1. Ga2NP in P3m1, (11-20) surface, 7.1 Å film: PBE electron affinity 4.31 eV
2. 3C-silicon carbide in F-43m, N dopant on a C site, 1 in every 16 substituted: PBE0 computed largest gap near EF 1.858 eV, computed energy gap between occupied and unoccupied states 0.000 eV; vs observed: undoped SiC (β (cubic, 3C), F-43m): band gap 2.3 eV
3. monoclinic cobalt monogermanide (1 0 0) in C2/m, slab thickness = 5.8 Å: BLYP density of states within about 0.2 eV of the Fermi energy 0.885 states/eV per atom
4. Ba2CaO6Os in Fm-3m, neutral Ca-on-Ba antisite defect, 30-atom host supercell: LDA (remark: doubtful) density of states within about 0.4 eV of the Fermi energy 0.570 states/eV per atom
5. alpha-quartz silicon dioxide (10-10), slab thickness = 15.9 Å: r2SCAN E_vac − E_VBM 7.64 eV; vs observed: SiO2 (amorphous): ionisation energy 9.4 eV
6. Cu3AlIn2O6 in C2/m, (010) surface, 14.2 Å film: r2SCAN E_vac − E_VBM 4.04 eV
7. Cr2F8LiNa in Immm: PBEsol (remark: doubtful) mh* (harmonic average over directions) 6.115 m_0
8. CdMg3O4 in P-43m: MACE-MPA-0 (machine-learned potential) Hill shear modulus 36.31 GPa, Young's modulus (Voigt–Reuss–Hill average) 96.52 GPa, highest zone-center phonon frequency of the computed cell 504.2 cm^-1, E_mix (ref. CdO and MgO, both F-43m) 11.71 meV per atom, νH 0.329, polycrystalline longitudinal elastic wave velocity vl 6.052 km/s
9. PbSe, (110) film, about 13 Å thick, with Sn for the outermost Pb: LDA electron affinity 4.49 eV
10. AuCoSi2 in Pmn2_1: LDA density of states within about 0.2 eV of the Fermi energy 0.326 states/eV per atom
11. beta-gallium(II) selenide in P6_3/mmc: PBE0@PBE computed band-gap energy 2.30 eV; vs observed: band gap 2.0 eV
12. Ag3Cd in P63/mmc, (0001) surface, 9.5 Å film: WC density of states within about 0.2 eV of the Fermi energy 0.440 states/eV per atom
13. Co3Zn2 in P3m1: LDA density of states within about 0.4 eV of the Fermi energy 0.908 states/eV per atom, spin polarization ratio near the Fermi energy -35.05 %, maximum spin magnetic moment on a single atom 1.508 Bohr magnetons
14. tin monotelluride (SnTe) in R-3m, neutral Sn-on-Te antisite defect, +0.75% biaxial (0001) strain, 32-atom supercell, Te-rich conditions: MACE-MPA-0 (machine-learned potential) formation energy 1.77 eV
15. Cd2SSe (1 1 0) in P4/mmm, slab thickness = 13.8 Å: PBEsol (remark: doubtful) density of states within about 0.2 eV of the Fermi energy 0.110 states/eV per atom
16. S2SeZn3 in P3m1, neutral missing Zn atom (site 2 of 6), 36-atom host supercell: PBEsol (remark: doubtful: the moment doesn't fit the electron count, so bands are partly filled on this k-mesh) total spin moment per cell 0.623 Bohr magnetons, maximum spin magnetic moment on a single atom 0.058 Bohr magnetons